Computed values

| compound | symmetry | case | method | result | lab value |
|---|---|---|---|---|---|
| Bi5 Fe6 Mn8 Si4 | Cmmm, no. 65 | - | a learned potential, on slabs that it relaxed and DFT didn't | mean surface energy γ of the equilibrium morphology (slabs relaxed by ML force field, not by DFT) 0.92 J/m^2; area fraction of the dominant facet family in the Wulff shape (MLIP-relaxed slabs, no DFT relaxation) 32 %; flatness of the equilibrium crystal shape from slabs relaxed with a machine-learning potential rather than DFT 1.07; elongation of the Wulff construction from slabs optimized with a machine learning interatomic potential but not with DFT 1.38; equilibrium morphology sphericity (slabs optimised by ML potential, not by DFT) 0.90 | - |
| La4CuAu2As8 | P2 | - | DFT-r2SCAN | shear modulus of elasticity 37 GPa; modulus of elasticity 95 GPa | - |
| Ba11PbBi8W4O36 | P1 | - | DFT-r2SCAN | cell volume per atom 16.5 Å³/atom | - |
| Ba1 Ca3 Cu4 N4 | P-42m, no. 111 | - | DFT-r2SCAN | K0 94 GPa | - |
| Au1 Mn1 S2(01-12) slab | R-3m, no. 166 | - | DFT-r2SCAN | vacuum work function 5.49 eV | - |
| Be2 Ge1 N4 Si1(010) slab | Pmn21, no. 31 | - | DFT-r2SCAN | surface formation energy 1.26 J/m^2 | - |
| TlAgMgCdSe4 | P-42c | no spin | DFT-r2SCAN | calculated band gap 0.36 eV | - |
| NaMnAs | P4/nmm | - | DFT-r2SCAN | ΔHf -0.68 eV atom⁻¹ | - |
| Ac6 As1 S5 | C2/m, no. 12 | - | DFT-r2SCAN | K0 75 GPa | - |
| Ca1 O6 Ta2 | P-31m, no. 162 | - | DFT-r2SCAN | cell volume per atom 13.3 Å³/atom | Ca1 O6 Ta2 (Pnma): volume = 12.41 Å³/atom (diffraction) |
| ThB2 | P6/mmm | (10-11) surface | DFT-r2SCAN | surface formation energy 1.78 J/m^2 | - |
| Ag3 Nb1 Te4 | P-43m, no. 215 | - | r²SCAN+rVV10 | cell volume per atom 31.9 Å³/atom | - |
| Ba1 Ca1 O4 Si1 | P3m1, no. 156 | - | DFT-r2SCAN | D_calc 4.39 g/cm³; energy above the convex hull of competing phases 47 meV per atom; cohesive energy 6.13 eV atom⁻¹ | - |
| K1 O10 Tl7 U2 | Pm, no. 6 | - | DFT-r2SCAN | cell volume per atom 19.7 Å³/atom | - |
| Ba6 Cs1 O18 Ru2 Ti3 | P-3m1, no. 164 | - | r²SCAN+rVV10 | maximum local magnetic moment 1.12 Bohr magnetons; magnetisation μ0M 0.00 T; abs((N_↑ − N_↓)/(N_↑ + N_↓)) at EF 0.00 %; magnetic energy difference ΔE = E_other − EFM (lowest-energy other order) -6 meV per magnetic atom | - |
| Al2 Ca4 Sb2 Te3 | R-3m, no. 166 | neutral Te vacancy | r²SCAN+rVV10 | net magnetic moment of the vacancy supercell relative to the pristine supercell 0.00 Bohr magnetons | - |
| Sr2IrO4 | I41/acd | - | DFT-r2SCAN | D_calc 7.38 g/cm³; energy above the convex hull of competing phases 7 meV per atom; cohesive energy 5.35 eV atom⁻¹; N(EF) 0.33 per eV per atom | - |
| O4 Pd3 Tl1 | Fm-3m, no. 225 | - | DFT-r2SCAN | K0 161 GPa | - |
| Ca2Fe2O5 | R-3m | - | r²SCAN+U | ΔHf -2.37 eV atom⁻¹ | Ca2Fe2O5 (Pnma): formation enthalpy = -511.3 kcal/mol (298 K) |
| Al7 N6 Na1 O2 | P2/m, no. 10 | - | DFT-r2SCAN | cell volume per atom 11.0 Å³/atom | - |
| O35 Se1 Ta12 Y4 | P1, no. 1 | non-spin-polarized | r²SCANh | ΔHf -3.22 eV atom⁻¹ | - |
| Al1 Ga1 Mo1 | P3212, no. 153 | - | DFT-r2SCAN | magnetization M 0.00 μB per atom | - |
| Bi1 O4 Sc1 | P-1, no. 2 | - | r²SCAN+rVV10 | calculated band gap 1.42 eV | - |
| Ti3Sn | Fm-3m | - | DFT-r2SCAN | D_calc 6.07 g/cm³; energy above the convex hull of competing phases 88 meV per atom; cohesive energy 4.58 eV atom⁻¹; N(EF) 0.43 per eV per atom | Ti3Sn (P63/mmc): density = 6 g/cm³ |